DFT results

r2SCAN+D3(BJ) predicts that rhombohedral CH6BF4N3 (space group #160) (remark: without LO-TO splitting) has a highest phonon wavenumber at q = 0 (without LO–TO splitting) of 3633 cm^-1.

LDA gives rhombohedral Fe2Co2In (space group #166) (remark: without LO-TO splitting) a highest phonon wavenumber at q = 0 (without LO–TO splitting) of 271 cm^-1.

PBEsol predicts that tetragonal PtCo3Al4 (space group #123) (remark: without LO-TO splitting) has a highest phonon wavenumber at q = 0 (without LO–TO splitting) of 406 cm^-1.

PET-OMAD-S (machine-learned potential) predicts that hexagonal ZrAgAl (space group #189) (remark: without LO-TO splitting) has a highest phonon wavenumber at q = 0 (without LO–TO splitting) of 313 cm^-1.

PET-OMat-S (machine-learned potential) gives trigonal Cr5W4 (space group #164) (remark: without LO-TO splitting) a highest phonon wavenumber at q = 0 (without LO–TO splitting) of 297 cm^-1.

PBEsol gives orthorhombic Ca2Ni2Cu (space group #71) (remark: without LO-TO splitting) a highest phonon wavenumber at q = 0 (without LO–TO splitting) of 235 cm^-1.

r2SCAN+D3(BJ) predicts that tetragonal CS2 (space group #136) (remark: without LO-TO splitting) has a highest phonon wavenumber at q = 0 (without LO–TO splitting) of 1543 cm^-1. Experimentally, CS2 (Cmce) has a highest zone-centre phonon of 1530 cm⁻¹ (ATR infrared).

SevenNet-l3i5 (machine-learned potential) predicts that cubic AuBiF6 (space group #225) (remark: without LO-TO splitting) has a highest phonon wavenumber at q = 0 (without LO–TO splitting) of 380 cm^-1.

PET-OMat-S (machine-learned potential) gives tetragonal NaTl2TaSe4 (space group #121) (remark: without LO-TO splitting) a highest phonon wavenumber at q = 0 (without LO–TO splitting) of 261 cm^-1.

PET-MAD-S 1.6 (machine-learned potential) gives Hf4BC3 (space group Pm-3m) (remark: without LO-TO splitting) a highest phonon wavenumber at q = 0 (without LO–TO splitting) of 572 cm^-1.

SevenNet-0 (machine-learned potential) gives orthorhombic Ti3Ru2NiGa2Al (space group #38) (remark: without LO-TO splitting) a highest phonon wavenumber at q = 0 (without LO–TO splitting) of 287 cm^-1.

MACE-MPA-0 (machine-learned potential) gives In3SnBi (space group P21/m) (remark: doubtful: it relaxed to a cell whose proportions differ from the given one's by over 8%; without LO-TO splitting) a highest phonon wavenumber at q = 0 (without LO–TO splitting) of 105 cm^-1.